Computed values

BaPt₄Cd (No. 216); HSE06; Voigt-Reuss-Hill Poisson ratio ν_VRH 0.341; polycrystalline longitudinal elastic wave velocity vl 3.703 km/s; transverse acoustic velocity vT in polycrystalline form 1.817 km/s; Debye temperature derived from elastic moduli 225.9 K
ScAuZn2 (I4/mmm), on the lattice of ScIrZn2; PBEsol; resistivity–mean free path product in the basal plane 14.66 10⁻¹⁶ Ω m²; c-axis resistivity scaling figure of merit (ρ0λ) 11.37 10⁻¹⁶ Ω m²
Ag₄SnSb (No. 123); HSE06; cell volume per atom 20.5 Å3/atom
ZrFe₂Ga (No. 225); MACE-MPA-0 (machine-learned potential); lowest Γ-point phonon frequency excluding acoustic modes (imaginary reported as negative) 166.4 1/cm
MgZnY (P-62m); revTPSS; electronic DOS in a window of about ±0.2 eV centered on the Fermi energy 1.012 states/eV per atom
Al5AsSb4 (R3m); r2SCAN (remark: without LO-TO splitting); highest phonon wavenumber at q = 0 (without LO–TO splitting) 359 1/cm
CaScCu₂Pb₂ (No. 164), under biaxial strain of +0.5% in the (0001) plane; r2SCAN; cell volume per atom 22.3 Å3/atom
ε-Fe, under biaxial strain of -0.75% in the (112̄0) plane; PBEsol; cell volume per atom 9.7 Å3/atom; vs measured: unstrained Fe (Im-3m): volume = 11.64 Å³/atom (10 K, diffraction)
SrS₂ (No. 140); PET-OMAD-S (machine-learned potential) (remark: without LO-TO splitting); highest phonon wavenumber at q = 0 (without LO–TO splitting) 471 1/cm; vs measured: SrS2 (C2/c): highest zone-centre phonon = 474 cm⁻¹ (nanostructure, Raman)
KGaTe₂ (No. 122); BEEF-vdW (remark: without LO-TO splitting); highest phonon wavenumber at q = 0 (without LO–TO splitting) 195 1/cm
Zr₆GaGe (No. 187); LDA (remark: doubtful); electronic DOS in a window of about ±0.2 eV centered on the Fermi energy 0.643 states/eV per atom
In₄P₃Sb (No. 156); MACE-MPA-0 (machine-learned potential); bulk modulus 56 GPa
TaNbN₂ (No. 25); HSE06 (remark: doubtful: it includes the strain energy of another functional's geometry); formation energy from the elements -1.29 eV per atom
ScCd₂BiO₆ (No. 146); PBEsol; electron effective mass m* 0.25 m_e
Hf₃AuCu₂ (No. 123); SevenNet-l3i5 (machine-learned potential); lowest Γ-point phonon frequency excluding acoustic modes (imaginary reported as negative) 51.30 1/cm
WSi₂C₃ (No. 44), +1.5% axial strain in the [001] direction; r2SCAN; electronic DOS in a window of about ±0.2 eV centered on the Fermi energy 0.362 states/eV per atom; E_strain 2.007 meV per atom; uniaxial stress σ (positive in tension) 3.733 GPa
CdGaAlSSe₃ (No. 1), under biaxial strain of -1% in the (001) plane; AM05; calculated electronic band gap 1.99 eV
zinc-blende AlP (No. 216); HSE06; calculated electronic band gap 2.34 eV; vs measured: band gap = 2.41 eV (adamantine, 300 K)
Sr₃CaRh₆Zn₂ (No. 160); r2SCAN; electronic DOS in a window of about ±0.4 eV centered on the Fermi energy 0.807 states/eV per atom; highest Γ-point phonon frequency of the simulation cell 221.7 1/cm; Sr₂Rh₃Zn–Ca₂Rh₃Zn mixing energy (R3̄m endmembers as reference) 5.218 meV per atom
RbTlS (No. 156); PBEsol+D3(BJ); formation energy from the elements -0.90 eV per atom
RbMgSbI₆ (No. 149), external pressure of 4 GPa; HSE06; calculated minimum direct band gap 2.844 eV
ReNi₈ (No. 139); PBEsol; lowest Γ-point phonon frequency excluding acoustic modes (imaginary reported as negative) 155.2 1/cm
CdInPSe (No. 160); GAM; cell volume per atom 28.7 Å3/atom
Al₃NbO₇ (No. 63); HSE06 (remark: doubtful); electron effective mass m* 1.32 m_e